Simulation summary

r2SCAN gives La6Pd5Ag [Immm] an average interband contribution to Im(ε) in the 800–2500 nm range of 11.
r²SCAN+rVV10 shifted to the HSE06 gap predicts that C16H16N2O4Zn [P2/c] has a static refractive index n(0) of 1.72, a high-frequency dielectric constant of 2.97, a RI at 589 nm of 1.78, an optical birefringence (λ → ∞) of 0.086, a birefringence Δn at 589 nm of 0.099 and a V$_{d}$ of 14.
r2SCAN predicts that LaRh3Si2 [Imma] has an imaginary part of the interband dielectric function at 3 eV of 12 and an imaginary part of the interband dielectric function at 5 eV of 8.9.
r2SCAN gives cubic YZrNi$_{4}$ intermetallic [No. 216] an yttrium electric field gradient (V$_{zz}$) of 0.00 ×10²¹ V/m², a zirconium electric field gradient (V$_{zz}$) of 0.00 ×10²¹ V/m², a nickel electric field gradient (V$_{zz}$) of -3.03 ×10²¹ V/m², an EFG asymmetry (Ni) of 0.00, a Ni quadrupolar coupling magnitude of 11.9 MHz and a Ni NQR frequency ν$_{NQR}$ (highest line) of 5.94 MHz.
r2SCAN gives tetragonal Ir$_{2}$ZrGa intermetallic [No. 139] a bulk resistivity times mean free path along the axis where the product is largest of 63.1 ×10⁻¹⁶ Ω m².
r²SCAN+rVV10 gives rubidium lithium bismuth iodide (RbLi2BiI6) [#148] an average electron effective mass of 2.90 m_e.
HSE06 predicts that LiFe(SeO4)Cl [P21/m] has a calculated direct band gap of 3.36 eV.
r2SCAN predicts that orthorhombic SrMgAg intermetallic [No. 62] has a Mg quadrupolar coupling magnitude of 1.68 MHz, a Mg NQR frequency ν$_{NQR}$ (highest line) of 0.480 MHz, a silver electric field gradient (V$_{zz}$) of 6.62 ×10²¹ V/m² and an EFG asymmetry (Ag) of 0.94.
r²SCAN+rVV10 predicts that Tl4CePu3Se8 [R-3m] has an in-plane electron effective mass m*$_{ab}$ of 6.6 m_e.
r²SCAN+rVV10 predicts that CdBrCl [P3m1] has an avg. Bader vol. (Cd) of 16.4 Å3, an avg. Bader vol. (Br) of 33.7 Å3 and an avg. Bader vol. (Cl) of 29.7 Å3.
r2SCAN predicts that trigonal calcium manganese selenide CaMnSe$_{2}$ [No. 164] has an avg. Bader vol. (Ca) of 13.6 Å3, an avg. Bader vol. (Mn) of 12.9 Å3 and an avg. Bader vol. (Se) of 33.0 Å3.
r2SCAN predicts that ScNbGa [P4/nmm] has a scandium electric field gradient (V$_{zz}$) of -1.88 ×10²¹ V/m², an EFG asymmetry (Sc) of 0.00, a Sc quadrupolar coupling magnitude of 10.0 MHz, a Sc NQR frequency ν$_{NQR}$ (highest line) of 2.14 MHz, a niobium electric field gradient (V$_{zz}$) of -3.12 ×10²¹ V/m² and an EFG asymmetry (Nb) of 0.00.
r2SCAN gives tetragonal Sc$_{5}$SiSe$_{4}$ [No. 87] a CIE L* of 62, an a* coordinate in CIELAB color space of -5, a colour coordinate b* of -1 and a CIELAB chroma C* of 5.
Experiment gives SiO2 (P3221) an optical gap of 8.5 eV (the onset of absorption, not the exciton's peak, at 80 K, by optical absorption, on a single crystal). Experiment gives SiO2 (P42/mnm) an optical gap of 8.75 eV (single crystal, 290 K, optical absorption threshold). HSE06 predicts that FER-type zeolite SiO$_{2}$ [No. 71] has a calculated direct band gap of 7.48 eV and a calculated band gap in the presence of spin-orbit coupling of 7.48 eV.
r2SCAN gives tetragonal Ca$_{5}$Pd$_{4}$Pt intermetallic [No. 123] a CIE L* of 86, an a* coordinate in CIELAB color space of 1, a colour coordinate b* of 16 and a CIELAB chroma C* of 16.
HSE06 gives Rb4SrMn3F12 [Im-3m] a calculated E$_{g}$ of 4.98 eV.
r2SCAN gives rhombohedral Mg$_{16}$PdAl$_{12}$ intermetallic [No. 160] a palladium electric field gradient (V$_{zz}$) of 1.87 ×10²¹ V/m², an EFG asymmetry (Pd) of 0.00, a Pd quadrupolar coupling magnitude of 29.8 MHz and a Pd NQR frequency ν$_{NQR}$ (highest line) of 8.93 MHz.
r2SCAN gives orthorhombic Tb$_{3}$Tl$_{5}$ intermetallic [No. 63] a Tb 5d projected DOS at the Fermi level (states/eV per Tb atom) of 0.71, a Tl 6s projected DOS at the Fermi level (states/eV per Tl atom) of 0.034 and a Tl 6p projected DOS at the Fermi level (states/eV per Tl atom) of 0.28.
r2SCAN gives tetragonal nickel tin phosphide Ni$_{5}$SnP [No. 123] a C$_{11}$ of 277 GPa, a C$_{12}$ of 160 GPa, a C$_{13}$ of 148 GPa, a C$_{33}$ of 279 GPa, a C$_{44}$ of 70.2 GPa and a C$_{66}$ of 74.1 GPa.
r²SCAN+rVV10 predicts that ScSbTe [Pnma] has a mean Bader effective charge Q$_{B}$ of Sc of 1.59 e, a mean Bader effective charge Q$_{B}$ of Sb of -0.55 e and a mean Bader effective charge Q$_{B}$ of Te of -1.05 e.
r²SCAN+SOC predicts that cubic ordered V$_{3}$In$_{0.5}$Ga$_{0.5}$ [No. 200] has an orbital moment μ$_{L}$ of V with magnetisation parallel to [111] of -0.022 μB and an orbital moment μ$_{L}$ of V with magnetisation parallel to [2 $\bar{1}$ $\bar{1}$] of -0.025 μB.
r2SCAN gives FeRh4Ga5 [P4/mmm] a Fe 3d projected DOS at the Fermi level (states/eV per Fe atom) of 0.98, a Rh 4d projected DOS at the Fermi level (states/eV per Rh atom) of 0.25, a Ga 4s projected DOS at the Fermi level (states/eV per Ga atom) of 0.039 and a Ga 4p projected DOS at the Fermi level (states/eV per Ga atom) of 0.11.
r2SCAN gives monoclinic LaNiGa intermetallic [No. 12] an absorption cross section per unit volume of a small sphere in water from 400 to 700 nm of 16 μm²/μm³ and an absorption cross section per unit volume of a small sphere in water from 700 to 1350 nm of 5.1 μm²/μm³.
r²SCAN+rVV10 gives Y2Bi4S9 [P-3c1] an energy offset between the first and second valence bands of 0.26 eV.
r2SCAN gives tetragonal iron cobalt platinum nitride FeCo$_{2}$PtN [No. 123] a Fermi-level density of states g(E$_{F}$) in the presence of SOC of 0.57 per eV per atom and a spin-orbit-corrected cohesive energy E$_{coh}$ of 4.89 eV/atom.
r2SCAN gives orthorhombic lanthanum zinc oxide La$_{4}$Zn$_{3}$O$_{9}$ [No. 62] a C$_{44}$ of 53.9 GPa, a C$_{55}$ of 58.7 GPa and a C$_{66}$ of 49.5 GPa.
GW (G0W0 from r²SCAN) predicts that monoclinic NbSe$_{2}$Br$_{2}$ [No. 12] has a calculated direct band gap of 2.06 eV, a QP weight at the VBM of 0.75, a Z(CBM) of 0.77, a calculated band gap in the presence of spin-orbit coupling of 2.02 eV and a calculated direct band gap with SOC of 2.05 eV.
r²SCAN+rVV10 predicts that rhombohedral CaYbAsBr [No. 160] has a first-neighbor distance r(Yb–As) of 2.84 Å, a first-neighbor distance r(Ca–As) of 2.88 Å and a first-neighbor distance r(Yb–Br) of 3.12 Å.
r2SCAN gives orthorhombic BaPdPtAl$_{5}$ intermetallic [No. 44] a first-neighbor distance r(Pd–Al) of 2.37 Å, a first-neighbor distance r(Pt–Al) of 2.39 Å and a first-neighbor distance r(Ba–Pd) of 3.49 Å.
r2SCAN gives tetragonal Pd$_{9}$AuBi$_{2}$ intermetallic [No. 123] an ε′(633 nm) of -7.8 and an ε″(633 nm) of 29.
r2SCAN predicts that monoclinic rubidium protactinium oxide Rb$_{5}$PaO$_{5}$ [No. 15] has an E$_{g}$ (r2SCAN, no SOC) of 2.10 eV.
HSE06 gives orthorhombic silver molybdenum oxide Ag$_{3}$Mo$_{2}$O$_{8}$ [No. 64] a maximum magnitude of the atomic-sphere moment μ(Ag) of 0.28 μB.